First-principles data

With HSE, we obtain for the Sr2La2O5 (001) surface (space group Cmce) (d_slab = 13.6 Å) a calculated E_gap of 3.70 eV.
With PBEsol+DMFT, we obtain for Fe2GaAl (space group P4/mmm) a largest screened d-shell local moment in the paramagnetic phase of 0.639 μ_B and a maximum equal-time d-shell moment of 1.764 μ_B.
With r2SCAN+rVV10, we obtain for PdGeS2Te (space group C2/m) a hole effective mass (harmonic mean over directions) of 0.705 m_0.
Calculations on a (100) surface slab of Sr4Sb2N (thickness: approx. 10 Å, indexing: ordered cell, substitution: As for outermost Sb) with GGA-PBEsol yield a mean NN distance of 2.788 Å, a separation of the outermost nuclei along the surface normal of 7.820 Å and a substituent–host NN distance in the slab of 3.099 Å.
With SevenNet-l3i5 (machine-learned potential), we obtain for Zr3Rh2PdAl2In (space group Amm2) (remark: doubtful: it relaxed to a cell whose proportions differ from the given one's by over 8%) a speed of sound (shear waves, polycrystal) of 1.573 km/s and an elastic-constant Debye temperature T_D of 200.4 K.
With GGA-PBEsol, we obtain for the RbNaTlBi (11-20) surface (space group R3m) (d_slab = 10.6 Å) an electron affinity (EA) of 2.38 eV.
Calculations on Ga4Sb3As (space group Amm2) with GGA-PBEsol yield a ΔE_mix vs. P42/mnm GaAs and P42/mnm GaSb of 17.34 meV/atom.
With HSE, we obtain for the (100) surface of Sc2CoSi2 (space group P4/mbm) (9.1 Å film) (remark: doubtful: it includes the strain energy of another functional's geometry) a specific surface energy of 1.93 J/m2.
With r²SCAN, we obtain for a neutral Y vacancy in Y2GaSi2 (space group P4/mbm) (30-atom cell, from the pure elements) (remark: doubtful) an E_form of 3.50 eV.
With r2SCAN+D4, we obtain for V_Cd[0] (site 2 of 2) in Cd2HgZn2S5 (space group Cm) (supercell size: 30 atoms, reference: pure elements) an E_form of 4.28 eV.
Calculations on Na_V (site 2 of 4) in SrV4O10 (space group P-1) (on 1 of 8 sublattice sites) with SCAN+rVV10 (remark: doubtful: it includes the strain energy of another functional's geometry) yield a substitutional energy of 5.89 eV.
With HSE03, we obtain for Si substituting for Al (4-fold site) in Hf2Zr2Al2C5 (space group Cm) (1 in 6) a N(E) within ~0.4 eV of E_F of 0.227 states/eV per atom.
Calculations on Sn_In (site 2 of 2) in In2Ga5P7 (space group Cm) (on 1 of 4 sublattice sites) with WC (remark: doubtful: it includes the strain energy of another functional's geometry) yield a substitutional energy of 1.21 eV.
Calculations on MgGa2 (space group Fd-3m) with r2SCAN+SOC yield a N(E) within ~0.4 eV of E_F of 0.413 states/eV per atom.
With SevenNet-0 (machine-learned potential), we obtain for Zr3TaN2 (space group Cmcm) (remark: without LO-TO splitting) a top zone-centre optical mode of 506 cm⁻¹.
With HSE, we obtain for the CaLaPTe (11-20) surface (space group R3m) (d_slab = 10.8 Å) an electron affinity (EA) of 2.92 eV.
Calculations on LiNbO3-type TiNiO3 with r²SCAN (remark: not the ground state) yield a total magnetic moment per atom of 0.40 Bohr magnetons per atom. When TiNiO3 (R-3) is measured, the saturation moment per atom is 0.446 μB (in a saturating field, 1.5 K, pulsed-field magnetisation).
Calculations on InGaS3 (space group Cc) with HSE03 yield a median of the optical transition energies of 6.689 eV.
With HSE, we obtain for Fe_Al (site 2 of 3) in In5Al3As8 (space group Cm) (on 1 of 6 sublattice sites) (remark: doubtful: it includes the strain energy of another functional's geometry) a substitutional energy of 1.66 eV.
With HSE03, we obtain for the (010) surface of Sr2ScNbO6 (space group P21/c) (5.7 Å film) a calculated E_gap of 4.28 eV.
Calculations on Mg2CoCu3O6 (space group Pm) with PET-OMat-S (machine-learned potential) yield an average volume per atom of 10.2 Å3/atom.
With r²SCAN, we obtain for Zr3Pd3Zn2Al (space group Amm2) an a of 3.498 Å, a unit cell dimension b of 12.55 Å and a lattice constant c of 7.126 Å.
With GGA-PBEsol, we obtain for the V4SiSb2 (101) surface (space group I4/mcm) (d_slab = 8.4 Å) a work function of 4.35 eV.
Calculations on Ag_Cu[0] in Sr2AgCuAs2 (space group P-6m2) (24-atom supercell) with CAM-B3LYP yield a calculated largest E_g near the Fermi energy of 3.049 eV and a calculated gap between the highest occupied and lowest unoccupied levels of 3.049 eV.